Computed values

Calculations on a neutral Al vacancy in CoPtNi2Al4 in I4/mmm (32-atom cell, from the pure elements) with r2SCAN yield an E_form of 2.28 eV.
Calculations on the CaMg5Cu2(010) surface in Immm, no. 71 (film thickness 8.2 Å) with r2SCAN+rVV10 (remark: doubtful) yield a near-Fermi-level density of states (DOS, window half-width ≈ 0.2 eV) of 0.535 states/eV per atom.
With HSE06, we obtain for the IrRh8(001) surface in I4/mmm, no. 139 (film thickness 3.8 Å) (remark: doubtful: it includes the strain energy of another functional's geometry) a surface energy γ of 2.73 J/m2.
With OFR2, we obtain for NbNO in I41md, no. 109 an atomic volume of 13.1 Å³/atom. When NbNO (P21/c) is measured, the volume is 10.65 Å³/atom (diffraction).
Calculations on FrZnAs in P-6m2, no. 187 with r2SCAN yield a formation energy per atom of -0.51 eV per atom.
With r2SCAN, we obtain for the Sc6In2N(111) surface in Fm-3m, no. 225 (film thickness 5.1 Å) a ⟨d_NN⟩ of 2.417 Å, a distance between the top and bottom atomic planes of the slab of 2.648 Å and a minimum nearest-neighbour distance of 2.204 Å.
With PBEsol, we obtain for the point defect Ti_Ca in Ca2RhIn3 in R-3m, no. 166 (site fraction 1/8) a near-Fermi-level density of states (DOS, window half-width ≈ 0.4 eV) of 0.620 states/eV per atom, a degree of spin polarisation around E_F of 9.83 % and a largest on-site spin moment of 1.150 μ_B.
With r2SCAN, we obtain for BaAgSn in P4/nmm, no. 129 a near-Fermi-level density of states (DOS, window half-width ≈ 0.2 eV) of 0.607 states/eV per atom.
With PBEsol, we obtain for BaCrP2O7 in P-1 a largest on-site spin moment of 3.009 μ_B.
With PBEsol, we obtain for Zr10Ga2Cd3In in Fmm2, no. 42 an atomic volume of 20.7 Å³/atom.
With r2SCAN, we obtain for the Ba5Ga(110) surface in P4/mmm, no. 123 (film thickness 11.7 Å) a calculated band gap E_g of 0.00 eV.
With r2SCAN+D3(BJ), we obtain for a neutral Sr vacancy in BaSrNCl in R3m (28-atom cell, from the pure elements) an E_form of 4.42 eV.
Calculations on Co3Pd2Ni3 in R3m, no. 160 with r2SCAN yield an a of 2.579 Å, a c lattice constant of 49.65 Å, a mass density of 9.853 g cm⁻³, a ⟨d_NN⟩ of 2.496 Å and a minimum nearest-neighbour distance of 2.429 Å.
With HSE03, we obtain for LiBa3Nb2O9 in P-3m1, no. 164 a near-Fermi-level density of states (DOS, window half-width ≈ 0.4 eV) of 0.547 states/eV per atom.
With r2SCAN, we obtain for the point defect Al_Ge (site 2 of 2) in Pd2Ge in P31m, no. 157 (site fraction 1/9) a substitution energy E_sub of -0.83 eV.
With r2SCAN, we obtain for the ordered CoGa0.75Al0.25(110) surface in P4/mmm, no. 123 (film thickness 6.0 Å) a near-Fermi-level density of states (DOS, window half-width ≈ 0.2 eV) of 0.791 states/eV per atom.